Formula	Space group	Case	lab value	Functional	Remark	Result
CsGdS4	P4/nbm, #125	-	-	LDA	-	attenuation length at a wavelength of 30.4 nm from time-dependent DFT 48.5 nm; attenuation length at a wavelength of 58.4 nm from time-dependent DFT 12.8 nm; reflectivity at 30.4 nm (TDDFT) 0.52 %; reflectivity at 58.4 nm (TDDFT) 10.4 %; absorption length ratio L_abs(30.4 nm)/L_abs(58.4 nm) 3.8
CdZn(CO3)2	P-1	temperature: 300, mass of: Zn, mass: 24.3	-	Boltzmann equation in r2SCAN, with Zn's mass set to 24.3	-	Tr(κph)/3 at room temperature from the phonon Boltzmann equation at the r2SCAN level, with one atomic species assigned a different mass 2.27 W/m-K; maximum directional κL at room temperature from the r2SCAN phonon Boltzmann transport equation with one element's mass modified 2.47 W/m-K; lattice thermal conductivity along the least conductive direction at room temperature (BTE, r2SCAN, one element's atomic mass modified) 2.07 W/m-K; ratio of maximum to minimum directional lattice thermal conductivity at room temperature from the Boltzmann transport equation with r2SCAN and an altered atomic mass for one element 1.19; mean phonon thermal conductivity of the isotopically pure crystal at room temperature from the Boltzmann transport equation in r2SCAN, with the mass of one element altered 2.28 W/m-K; mean relative phonon linewidth at room temperature (BTE, r2SCAN, one element's mass changed) 3.3 %
zircon-type BNbO4	-	-	-	r2SCAN+rVV10	-	static relative permittivity 16.5
Cl4InK	I41/a, #88	-	-	r2SCAN	-	ΔEf -1.70 eV atom⁻¹
Sc2Se4Zn spinel	-	temperature: 300, grain: 50	-	r2SCAN	-	four-phonon (4ph) share of scattering among the phonons responsible for heat transport at room temperature from the Peierls–Boltzmann equation in r2SCAN 8 %; Λ at κ_cum/κL = 0.5 (r2SCAN phonon BTE, 300 K) 100.0 nm; fraction of bulk lattice thermal conductivity retained at a grain size of 50 nm at room temperature (r2SCAN) 42 %
brannerite-type cadmium metavanadate	-	-	density = 4280 kg/m³	r2SCAN+rVV10	-	ρ 4.89 g/cm³; decomposition energy ΔEd (compound minus competing phases) -31 meV/atom; cohesive energy (E_coh) 5.49 eV atom⁻¹
ditellurium chloride	Pnma, #62	-	-	r2SCAN+rVV10	-	ΔEf -0.34 eV atom⁻¹
HgIn3	Pm-3m	-	-	PBEsol	-	ρ 9.15 g/cm³; N(EF) 0.42 per eV per atom
potassium chlorite	Cmcm, #63	-	-	r2SCAN, of the electrons alone, at long wavelengths	-	index of refraction 1.580; birefringence magnitude 0.230
Li2Rh	P6/mmm, #191	-	-	PBE	-	ΔEf -0.15 eV atom⁻¹
barium zinc niobate	P-3m1, #164	-	highest zone-centre phonon = 783.7 cm⁻¹ (powder, 295 K, Raman)	r2SCAN	without LO-TO splitting	highest Γ-point phonon frequency 785 1/cm
Cs2I6Po	Fm-3m, #225	element: Cs	-	r2SCAN+rVV10	-	frequency of the softest of the zone-centre optic and cell-doubling modes from r2SCAN with van der Waals interactions 9 1/cm
Nd3NbO7	Cmc21	temperature: 300	-	Boltzmann equation in r2SCAN	-	avg. lattice thermal conductivity (LTC) at room temperature with the r2SCAN meta-GGA 2.32 W/m-K; 300 K lattice thermal conductivity (LTC) in the lowest-κ direction from r2SCAN Boltzmann transport calculations 1.95 W/m-K; anisotropy factor κ_lat(max)/κ_lat(min) at room temperature from the BTE with the r2SCAN meta-GGA 1.54; mode-averaged phonon linewidth normalized by frequency at room temperature with the r2SCAN meta-GGA 3.9 %; fractional contribution of intermode tunnelling to κph at room temperature from the phonon Boltzmann equation in r2SCAN 25 %
CaHMnP	P4/nmm, #129	-	-	HSE06	-	computed band-gap energy 1.32 eV
thallium arsenic selenide	R3m, #160	-	volume = 28.50 Å³/atom (diffraction)	r2SCAN+rVV10	-	volume per atom 28.8 Å³/atom
Cd3Pr	Fm-3m, #225	-	-	r2SCAN	-	ρ 8.21 g/cm³; decomposition energy ΔEd (compound minus competing phases) 14 meV/atom; N(EF) 0.34 per eV per atom
MgPdY	P-62m, #189	-	-	r2SCAN	-	solar absorptance of a flat surface 35 %; LSPR quality factor −ε′/ε″ (λ = 633 nm) 0.57; reflectivity at 633 nm 62 %; visible light transmittance of a film 10 nm thick 35 %; ΔR between polarizations at 633 nm 0 points; second-largest principal plasma energy ħω_p as a fraction of the largest 0.65
CaP2Zn2	P-3m1, #164	gap: HSE06, wavelength: 589, thickness: 500	-	r2SCAN with independent particles and HSE06's gap, at long wavelengths	-	static refractive index in the independent-particle approximation 3.02; independent-particle birefringence Δn in the long-wavelength limit 0.002
LiNO3	R-3c	-	refractive index = 1.735 (at 589 nm, in the basal plane)	r2SCAN, of the electrons alone, at long wavelengths	-	birefringence magnitude 0.269; index of refraction 1.611
CsHO4W	P21/c, #14	-	-	r2SCAN	-	decomposition energy ΔEd (compound minus competing phases) 31 meV/atom
antimony sulfide iodide	P3m1, #156	-	SbSI (phase not stated): refractive index = 3.8 (greatest principal value)	r2SCAN+rVV10 with independent particles and r2SCAN+rVV10's gap, at long wavelengths	-	independent-particle birefringence Δn in the long-wavelength limit 0.373; static refractive index in the independent-particle approximation 3.42
Ba2Pb	Pnma, #62	-	-	HSE06	-	volume per atom 45.5 Å³/atom
C6PdSiSr2	P-6m2, #187	-	-	r2SCAN	-	ΔEf -0.34 eV atom⁻¹
RbSb3Se5	Pnma, #62	-	-	r2SCAN, of the electrons alone	-	birefringence magnitude 0.795; index of refraction 3.440